Crystal  Symmetry  System  Functional  Remark  Result  experimental value
anatase titanium dioxide  No. 141  uniaxial strain ∥ [110]: -0.5%  PBE  -  energy relative to the unstrained cell 0.157 meV/atom; uniaxial stress, positive in tension -0.807 GPa  -
Hf₂W₃Si₁₀  No. 12  -  r2SCAN  -  energy of formation -0.26 eV per atom  -
RuCo2Ni2Si10  R-3m  +1% biaxial strain in the (0001) plane  PBE  -  lattice constant a 3.840 Å; lattice constant c 47.95 Å; density 5.020 g/cm³; mean distance to the nearest neighbour 2.321 Å; shortest distance from Ni to its first shell of neighbours 2.334 Å; longest distance from Ni to its first shell of neighbours 2.413 Å  -
ZnO (zinc oxide)  No. 194  -  PBE+D3(BJ)  -  energy of formation -1.18 eV per atom  ZnO (zincite, P63mc): formation enthalpy = -348.3 kJ/mol (298 K)
Ge4SSe3  Pm  -  HSE06@PBE  -  calculated band gap 1.58 eV  GeS0.25Se0.75 (alloy, Pnma): band gap = 1.27 eV (nanostructure, diffuse reflectance)
SiSn  Fm-3m  -  WC  -  density of states within about 0.2 eV of the Fermi level 0.522 states/eV per atom; mean Fermi velocity 13.09 10⁵ m/s  -
AlGa₂As₃  No. 44  +0.8% isotropic strain within the (001) plane  PBEsol  -  longest distance from Al to its first shell of neighbours 2.467 Å; strain normal to the (001) plane -0.792 %  -
2H-silicon carbide  No. 186  initial structure: wurtzite  PBE+D3(BJ)  -  energy relative to the P63mc (form 1) structure 4.81 meV/atom  -
InBNP  No. 156  -  PET-MAD-S 1.6+D3(BJ) (machine-learned potential)  without LO-TO splitting  top optical phonon 900 cm⁻¹  -
Sn  Pm-3m  -  PW91  -  mean Fermi velocity 13.14 10⁵ m/s  -
CuAg₂Co  No. 187  +1% isotropic strain within the (0001) plane  EAM (force field)  -  volume 14.7 Å³ per atom  -
SnRuSr₂O₆  No. 12  uniaxial strain ∥ [100]: -0.5%  PBEsol  -  longest distance from Sn to its first shell of neighbours 2.066 Å; mean transverse strain 0.163 %  -
Cu₃InO₂  No. 166  -0.8% isotropic strain within the (0001) plane  PBEsol  -  density of states within about 0.2 eV of the Fermi level 0.083 states/eV per atom; energy relative to the unstrained cell 0.442 meV/atom; mean in-plane stress, positive in tension -0.460 GPa  -
NaHZnSiO₄  No. 19  +2.25% isotropic strain within the (100) plane  PBEsol  -  energy relative to the unstrained cell 4.643 meV/atom; mean in-plane stress, positive in tension 3.109 GPa  -
V₂KO₅  No. 59  -  MACE-MPA-0 (machine-learned potential)  -  lowest optical phonon at the zone centre (negative if imaginary) -172.7 cm⁻¹  -
fluorite-type nickel disilicide  -  uniaxial strain ∥ [110]: -1%  PBEsol  -  lowest optical phonon at the zone centre (negative if imaginary) 307.9 cm⁻¹  -